Crystal & Space group & System & Theory & Remark & Result & measured \\
\hline
AgInP$_2$Se$_6$ & P$\bar{3}$1c & - & GGA-PBE & - & computed least direct gap 0.80 eV & - \\
K$_2$PdCl$_4$ & P4/mmm & - & HSEsol & - & net magnetic moment 0.0 μB/atom & - \\
LiMgMn$_2$Te$_4$ & I$\bar{4}$ & - & GGA-PBE & - & density 4.27 g/cm³; energy above competing phases 97 meV/atom; cohesive energy 2.99 eV/atom; states at Fermi level 0.45 per eV per atom & - \\
CsH$_3$ & R3m & - & HSE & - & computed least direct gap 4.29 eV & - \\
Eu$_2$Ta$_5$O$_9$ & P4/mmm & - & r²SCAN & the magnetic order is undecided & largest atomic moment 6.82 μB; magnetisation 0.79 T; size of the spin polarisation at Fermi level 7 %; lead of parallel spins over the best other order 2 meV per magnetic atom & - \\
alpha-cristobalite GaPO$_4$ & - & - & r2SCAN0 & - & computed band gap 7.9 eV & GaPO4 (P3121): band gap = 7.1 eV \\
BPO$_4$ & Cc & - & r²SCAN & - & density 2.72 g/cm³; energy above competing phases 11 meV/atom; cohesive energy 5.96 eV/atom & BPO4 (I-4): density = 2.81 g/cm³ \\
Cu$_2$MgO$_4$ & Fd$\bar{3}$m & - & GGA-PBEsol & - & density 4.99 g/cm³ & - \\
K2PdP2 & Cmcm & - & HSE & - & computed least direct gap 1.89 eV & - \\
Cu$_2$MgSiS$_4$ & Pmn2$_1$ & - & HSE & - & computed band gap 3.1 eV & band gap = 3.2 eV (orthorhombic) \\
LaMgAl$_2$ & Cmcm & - & r²SCAN & - & density 3.82 g/cm³; energy above competing phases 88 meV/atom; cohesive energy 3.52 eV/atom; states at Fermi level 0.63 per eV per atom & - \\
NaHg$_2$O$_2$I & P6$_2$22 & - & r2SCAN+rVV10 & - & computed band gap 1.8 eV & - \\
Lu2O2(CN2) & P-3m1 & - & r²SCAN & - & density 7.59 g/cm³; energy above competing phases -45 meV/atom & - \\
SiBr2Cl & C2/m & - & r2SCAN+D4 & - & volume 33 Å³/atom & - \\
Cd$_3$AsSe$_4$I & P6$_3$mc & - & r2SCAN+D4 & - & volume 29 Å³/atom & - \\
FeRhO$_4$ & Cmmm & - & r2SCAN+U & - & density 5.90 g/cm³; energy above competing phases 62 meV/atom; states at Fermi level 0.05 per eV per atom & - \\
Cr2F7 & C2/c & - & r2SCAN+U & - & volume 13 Å³/atom & - \\
PBr$_2$Cl & Pnma & - & r2SCAN+D4 & - & computed band gap 3.6 eV & - \\
BaB$_2$O$_4$ & Pbca & - & r²SCAN & - & net magnetic moment 0.0 μB/atom & - \\
CsBi$_2$F$_7$ & C2/c & - & HSE & - & computed least direct gap 6.50 eV & - \\
Nb2Mo2Co7Ga4 & P-421m & - & r²SCAN & - & net magnetic moment 0.5 μB/atom & - \\
BaMnTc$_2$O$_6$ & R3 & - & r2SCAN+U & - & volume 12 Å³/atom & - \\
double perovskite Sr2FeIrO6 & C2/m & - & HSE & - & formation energy -1.9 eV/atom & - \\
MnTcO3 & R-3 & - & r2SCAN+U & - & density 5.89 g/cm³; energy above competing phases -12 meV/atom & - \\
ScPdGe & P$\bar{6}$2m & - & r²SCAN & - & bulk modulus 132 GPa & - \\
Li2MnSe2Cl & P-3m1 & - & r²SCAN & - & density 3.95 g/cm³; energy above competing phases 14 meV/atom; cohesive energy 3.48 eV/atom; states at Fermi level 0.20 per eV per atom & - \\
NdMg$_7$ & Fm$\bar{3}$m & - & GGA-PBE & - & formation energy 0.0 eV/atom & - \\
B2 RbCl & - & - & r2SCAN0 & - & computed band gap 7.5 eV & RbCl (Fm-3m): band gap = 8.3 eV \\
CsNaCuS$_3$ & C2 & - & r²SCAN & - & formation energy -0.8 eV/atom & - \\
ReTc$_2$O$_6$ & P2$_1$ & - & r²SCAN & - & volume 10 Å³/atom & - \\
Li$_6$SmRh & P4mm & - & the free ion's multiplets & - & free f ion's effective moment at 300 K 1.6 μB & - \\
Cs$_4$Ni$_2$Ti$_2$O$_9$ & C2 & transition: Néel & r2SCAN+U fit to orders, Monte Carlo & - & Néel temperature by the fit to orders 384 K & - \\